Computed values

KOsF6 [R-3] was studied in DD-r2SCANH, where its total magnetic moment per atom equals 0.38 μB/atom.
CuCa8 [Fm-3m] was studied in r²SCAN, where its mean atomic volume equals 39.7 Å³/atom.
Within r2SCAN+rVV10, ordered GeS0.25Se0.75 [Pm] (under uniaxial strain of +2% in the [010] direction, other dimensions fixed) is found to have a harmonic average of the effective mass of holes over crystal directions of 1.394 m₀, a strain energy Es of 2.401 meV/atom and an axial stress under uniaxial loading (tensile positive) of 1.786 GPa.
Within LDA, SnCo2Fe [P4/mmm] (remark: doubtful: it relaxed to a cell whose proportions differ from the given one's by over 8%) is found to have a formation energy per atom of 0.04 eV atom⁻¹.
Bi3SbSeTe5 [R3m] (under biaxial strain of +3% in the (0001) plane, other dimensions fixed) was studied in rev-vdW-DF2 (remark: doubtful: the gap is so narrow that the bands may be inverted), where its harmonic average of the effective mass of holes over crystal directions equals 0.168 m₀.
Zr3PtPdNiCd3 [P-62m] was studied in MACE-MPA-0 (machine-learned potential), where its formation energy per atom equals -0.46 eV atom⁻¹.
Nb4AgCu3O12 [P1] (under 5 GPa) was studied in r²SCAN, where its computed smallest valence-to-conduction band gap at the same k-point equals 0.933 eV.
Within r²SCAN, Hg2Sr2As3 [C2/m] is found to have a crystallographic density Dx of 7.097 g/cm³, a mean nearest-neighbour (NN) spacing of 2.790 Å, an a-axis length of 16.79 Å, a unit-cell parameter b of 4.513 Å, a c-axis lattice parameter of 12.43 Å and an angle between the a and c axes of the conventional cell of 127.2 °.
zirconia [Pca21] (biaxial ε∥ = -1.5%, (010) plane) was studied in r²SCAN, where its mean atomic volume equals 11.2 Å³/atom. Experimentally, unstrained ZrO2 (Pca21) has a volume of 11.28 Å³/atom (diffraction).
Mo3Se3S2Te [Cm] was studied in GFN1-xTB (tight binding) (remark: doubtful: it relaxed to a cell whose proportions differ from the given one's by over 8%), where its softest optical mode frequency at q = 0 (negative if unstable) equals 88.21 cm⁻¹.
MgHf4TiNi6 [Imm2] (+0.5% biaxial strain in the (001) plane) was studied in r²SCAN, where its longest Ni–neighbour distance in the first coordination sphere equals 3.245 Å and its (001) out-of-plane strain equals -0.565 %.
Within PBEsol, ordered GaP0.2As0.6Sb0.2 [Imm2] is found to have a vt (polycrystal) of 2.824 km s⁻¹ and a Debye temperature from elastic wave velocities of 327.0 K.
C2H12F6N6Ti [C2/m] (under 8 GPa) was studied in rVV10, where its mean atomic volume equals 7.3 Å³/atom.
BiScS3 [P-1] (P-1 atomic arrangement with 75% mixed pairs) was studied in r²SCAN, where its electron band mass equals 1.07 m₀.
Within r²SCAN, ScGeNO2 [Imma] is found to have an electron band mass of 0.90 m₀.
ZnPb2Ge2O7 [P-421m] was studied in PBEsol, where its computed bandgap equals 2.17 eV.
Within MACE-MPA-0 (machine-learned potential), CeIrCoSi2 [F222] is found to have a formation energy per atom of -0.91 eV atom⁻¹.
copper(I) dicyanamide [Pnma] was studied in AK13, where its computed bandgap equals 3.13 eV.
CoCrF6 [R-3] was studied in SCAN+rVV10, where its total magnetic moment per atom equals 0.12 μB/atom.
Within r²SCAN, Ca2Pt2GaSn3 [Cm] (at 0.5 GPa) is found to have a mean atomic volume of 21.7 Å³/atom.
Sn5MgO6 [P4mm] was studied in r2SCAN+D3(BJ), where its formation energy per atom equals -1.60 eV atom⁻¹.
Within HSE06, AgNaSe [Cmme] is found to have a computed smallest valence-to-conduction band gap at the same k-point of 3.358 eV.
thiophosphoryl fluoride [Pmn21] (under 2 GPa) was studied in DD-r2SCANH, where its computed bandgap equals 8.48 eV.
rock-salt nickel oxide (biaxial ε∥ = -0.8%, (001) plane) was studied in rigid-ion Morse (force field) (remark: not the ground state), where its softest optical mode frequency at q = 0 (negative if unstable) equals 332.9 cm⁻¹.
Within r²SCAN, Ni2PtCoRu2 [P4mm] (lattice parameters set to Fe2CoPtNi2 values) (remark: doubtful) is found to have an orbital part of the moment on the most strongly magnetic element of 0.069 μB.
IrCo3Ni [Imm2] (+1% biaxial strain in the (010) plane) was studied in rVV10, where its mean atomic volume equals 12.0 Å³/atom.
NiW3 [Pm-3n] was studied in PBEsol, where its mean atomic volume equals 14.4 Å³/atom.
BAl6As6Sb [R3m] was studied in MACE-MPA-0 (machine-learned potential), where its isotropic shear modulus μ (Hill approximation) equals 30.04 GPa, its Hill-averaged Young's modulus equals 79.76 GPa, its elastic stiffness coefficient c11 equals 121.1 GPa, its elastic stiffness coefficient c12 equals 57.06 GPa, its elastic stiffness coefficient c13 equals 49.89 GPa and its elastic stiffness coefficient c33 equals 139.0 GPa.
AlZnZr2 [P4/mmm] was studied in SevenNet-l3i5 (machine-learned potential) (remark: doubtful: it relaxed to a cell whose proportions differ from the given one's by over 8%), where its elastic stiffness coefficient c44 equals 55.37 GPa, its ν (Hill average) equals 0.365, its polycrystalline longitudinal sound velocity equals 4.855 km s⁻¹, its vt (polycrystal) equals 2.237 km s⁻¹ and its Debye temperature from elastic wave velocities equals 281.7 K.
Within PBEsol, Ru2HgP [Cmcm] is found to have a formation energy per atom of -0.20 eV atom⁻¹.
Within TM, AlKSeS [P1] (remark: doubtful) is found to have a harmonic average of the effective mass of holes over crystal directions of 1.810 m₀.
CaPdMg6 [P4/mmm] was studied in PET-OMAD-S (machine-learned potential), where its formation energy per atom equals -0.10 eV atom⁻¹.